Computed values

Within r2SCAN-L, SnGeBi4Se8 (space group R3m) is found to have a formation energy of -0.31 eV/atom.
In3GaPAs3 (space group Cm) (biaxial ε∥ = +1%, (001) plane) was studied in evGW@r2SCAN, where its calculated smallest direct gap equals 0.509 eV.
Within DFT (LDA), Pt3Ni2 (space group P-1) (without spin polarization) is found to have a density of states within about 0.2 eV of the Fermi level of 2.171 states/eV per atom.
Fe3Co3Ni (space group I4mm) (biaxial ε∥ = -1.2%, (110) plane) was studied in SevenNet-l3i5 (machine-learned potential) (remark: doubtful: it relaxed to a cell whose proportions differ from the given one's by over 8%), where its energy relative to the unstrained cell equals 3.688 meV/atom and its mean in-plane stress, positive in tension equals -4.394 GPa.
Within DFT-PBEsol, Co3Zn2B2 (space group Cmmm) (AFM, alternating (100) planes) is found to have a volume of 9.6 Å³/atom.
Within DFT (LDA), CsIrF6 (space group R-3m) is found to have a magnetic moment of 0.25 μB/atom.
Within DFT-PBEsol, MgCd3Se4 (space group C2/m) is found to have a volume of 21.9 Å³/atom.
TeAsI (space group P2_1/m) (biaxial ε∥ = +1.2%, (100) plane) was studied in GW (G0W0@r2SCAN), where its calculated band gap equals 1.43 eV.
Mg2InO4 (space group I4/mmm) was studied in DFT-PBEsol, where its volume equals 13.0 Å³/atom.
K3AlP2 (space group C2/c) was studied in DFT (r2SCAN), where its volume equals 37.3 Å³/atom. As measured, K3AlP2 (P-1) has a volume of 29.67 Å³/atom (diffraction).
FePt3Pd3 (space group Cm) was studied in DFT (r2SCAN), where its density of states within about 0.2 eV of the Fermi level equals 0.935 states/eV per atom, its spin polarisation near the Fermi level equals -27.40 % and its largest spin moment on one atom equals 3.449 μB.
RuAl2 (space group Fddd) was studied in AM05, where its formation energy equals -0.68 eV/atom.
Pt5AlGe (space group P4/mmm) (using the Pt5InGe cell parameters) was studied in DFT (LDA), where its density of states within about 0.2 eV of the Fermi level equals 0.481 states/eV per atom.
RhPdO2 (space group R-3m) (-0.8% uniaxial strain along [0001]) was studied in DFT-PBEsol, where its volume equals 11.8 Å³/atom.
Within BEEF-vdW, Sr2Cu3O5 (space group Cmmm) (+1.6% strain applied along the [100] axis) is found to have a density of states within about 0.2 eV of the Fermi level of 0.326 states/eV per atom.
Within DFT-PBEsol, Fe5Sn2Si (space group Cmmm) (+3% strain applied along the [010] axis) (remark: not the ground state) is found to have a density of states within about 0.4 eV of the Fermi level of 1.037 states/eV per atom, a spin polarisation near the Fermi level of 9.94 %, a largest spin moment on one atom of 2.511 μB, an energy relative to the unstrained cell of 3.413 meV/atom and a uniaxial stress, positive in tension of 3.035 GPa.
TaRu2RhAl2 (space group P4mm) was studied in PET-OMat-S (machine-learned potential) (remark: without LO-TO splitting), where its highest zone-center phonon equals 394 cm-1.
Hg2PoTe (space group P4/mmm) (+3% strain applied along the [110] axis) was studied in HSE12, where its calculated band gap equals 0.00 eV.
CoFe (space group P-3m1) was studied in EAM (force field), where its elastic constant C44 equals 59.66 GPa, its Poisson's ratio (Hill average) equals 0.338, its longitudinal speed of sound in a polycrystal equals 5.774 km/s, its transverse speed of sound in a polycrystal equals 2.860 km/s and its elastic Debye temperature equals 425.0 K.
Within optB88-vdW, Ti2Fe3Al (space group P4/mmm) (remark: doubtful: it includes the strain energy of another functional's geometry) is found to have a formation energy of -0.43 eV/atom.
Within DFT-PBEsol, CrPtGa (space group P3m1) (remark: doubtful) is found to have a volume of 13.8 Å³/atom.
La6BiSe8 (space group Fm-3m) was studied in DFT-PBEsol (remark: without LO-TO splitting), where its highest zone-center phonon equals 186 cm-1.
BePb3S4 (space group P-43m) was studied in TPSS, where its volume equals 29.3 Å³/atom.
Within PBEsol+DMFT, Mn3AlTe6 (space group Pm) (under 1.5 GPa) is found to have a largest lasting moment of a d shell in the paramagnet of 3.545 μB and a largest instantaneous moment of a d shell of 3.698 μB.